Simulation summary

* tetragonal HfVO4 [No. 119]: DFT (PBE) (remark: doubtful: it includes the strain energy of another functional's geometry) ΔHf -2.89 eV atom⁻¹
* cubic Mn6FeCu [No. 200]: DFT (PBE) (remark: doubtful) ΔHf 0.12 eV atom⁻¹
* trigonal TaSiC2 [No. 156]: PET-OMAD-S (machine-learned potential) ΔHf -0.03 eV atom⁻¹
* beta-WB [Cmcm]: PET-OMat-S (machine-learned potential) ΔHf -0.35 eV atom⁻¹; vs observed: WB (tetragonal, I41/amd): formation enthalpy -66.1 kJ/mol, or -0.343 eV/atom (298 K)
* monoclinic AgInSn [No. 8]: DFT (LDA) ΔHf -0.03 eV atom⁻¹
* tetragonal Cs2RbI3 [No. 139]: MACE-MPA-0+D3(BJ) (machine-learned potential) ΔHf -1.80 eV atom⁻¹
* rhombohedral Hg5SeTe4 [No. 160]: r²SCAN+rVV10 (remark: doubtful: it includes the strain energy of another functional's geometry) ΔHf -0.16 eV atom⁻¹
* trigonal BaSi2: DFT (PBEsol) ΔHf -0.42 eV atom⁻¹; vs observed: BaSi2 (Pnma): formation enthalpy -140 kJ/mol, or -0.484 eV/atom (powder, Knudsen effusion vapour pressures)